DFT results

According to PBE+D3(BJ), arsenic replacing selenium (As_Se) in ordered Hf0.5Zr0.5SSe (P-3m1) (substitution level 1/8) has a substitution energy of 2.00 eV. According to PBE, the (1 1 0) CsCl-type HfRu surface (9.2 Å thick film) has a work function of 4.42 eV. At the PBE level, the (10-10) InAlS3 surface (R-3) (7.3 Å thick film) shows an electron affinity of 4.90 eV. At the rVV10 level, a neutral Ta vacancy in TaWS2Se2 (P3m1) (24-atom cell) shows a density of states within about 0.4 eV of the Fermi level of 0.284 states/eV per atom. According to LDA, carbon replacing nitrogen (C_N) in gamma-Ge3N4 (Fd-3m) (substitution level 1/16) (remark: doubtful: the cell isn't fully relaxed) has a net spin moment of the cell of 0.493 μB and a largest spin moment on one atom of 0.207 μB. At the PBEsol level, the (0 0 1) C49 TiSi2 surface (Cmcm) (5.3 Å thick film) shows a density of states within about 0.2 eV of the Fermi level of 0.452 states/eV per atom. According to LDA, a neutral Ti-on-Cl antisite in a sheet of TiAsCl (36-atom cell) (remark: doubtful) has a work function of 4.28 eV. At the vdW-DF-cx level, ordered In0.5Al0.25Ga0.25P0.75As0.25 (Cm) (remark: doubtful: it includes the strain energy of another functional's geometry) shows a formation energy of -0.30 eV/atom. At the PBE level, ordered ZnGeAs1.5P0.5 (C2) shows a mean distance from P to its 4 nearest neighbours of 2.382 Å and a mean distance from As to its 4 nearest neighbours of 2.475 Å. At the r2SCAN level, the (0001) hcp Cu surface (6.2 Å thick film) (remark: doubtful) shows a density of states within about 0.2 eV of the Fermi level of 0.337 states/eV per atom. At the PBE+D3(BJ) level, a neutral Te-on-Se antisite (site 3 of 3) in Ga4TeSe3 (P3m1) (32-atom cell) shows a calculated widest gap near the Fermi level of 0.536 eV and a calculated gap between filled and empty levels of 0.536 eV. According to PBE, iodine replacing tellurium (I_Te) (next to 6 Ge) in Ge2SbAuTe5 (P3m1) (substitution level 1/20) has a density of states within about 0.4 eV of the Fermi level of 0.477 states/eV per atom. At the r2SCAN level, the (0 0 1) ZrGeO4 surface (I41/a) (5.3 Å thick film) shows a calculated smallest direct gap of 4.439 eV. According to PBEsol, MnP-type NiSi has a volume of 11.8 Å³/atom. Experiment gives it a volume of 12.15 Å³/atom (diffraction). According to LDA, a neutral sulfur-on-selenium antisite (S_Se) (site 2 of 3) in ZrPtSSe3 (P3m1) (24 atoms per supercell) has a density of states within about 0.4 eV of the Fermi level of 0.145 states/eV per atom. At the PBE level, a neutral Si-on-C antisite in GeSiC2 (P-4m2) (32-atom cell) shows a mean outward shift of the defect site's first shell of neighbours of 0.244 Å and a largest shift of a host atom of 0.254 Å. At the PBEsol level, the (1 1 0) antifluorite Mg2Sn surface (11.9 Å thick film) shows a mean distance to the nearest neighbour of 2.885 Å, a distance between the film's outermost nuclei of 9.887 Å and a shortest distance between two atoms of 2.852 Å. According to PBEsol, a (0001) slab of Ti (with a thickness of about 12 Å) has a density of states within about 0.2 eV of the Fermi level of 1.437 states/eV per atom. According to PBE, the (0 0 1) Fe4Ni surface (I4/mmm) (21.3 Å thick film) has a mean distance to the nearest neighbour of 2.453 Å, a distance between the film's outermost nuclei of 19.74 Å and a shortest distance between two atoms of 2.413 Å. At the PBEsol level, gallium replacing indium (Ga_In) in ordered Sc0.5In0.5ZrN2 (R3m) (substitution level 1/4) shows a substitution energy of -0.41 eV. According to SevenNet-l3i5 (machine-learned potential), arsenic replacing tellurium (As_Te) in Ti2CTe2 (I4/mmm) (substitution level 1/10) (remark: doubtful: it includes the strain energy of another functional's geometry) has a substitution energy of 1.02 eV. At the rev-vdW-DF2 level, W3MoS5Se3 (Pm) shows a lattice constant a of 5.566 Å, a lattice constant b of 3.219 Å and a lattice constant c of 12.75 Å. According to AM05, HfZrSn2O8 (Pmm2) has a hole mass (harmonic mean over directions) of 4.738 m_e and an energy of mixing from HfSnO4 and ZrSnO4 in the Pmma structure of 0.106 meV/atom. At the PBE level, a neutral indium-site vacancy (V_In) in ordered In0.5GaAl0.5O3 (R3) (40 atoms per supercell) shows a net spin moment of the cell of 3 μB and a largest spin moment on one atom of 0.511 μB.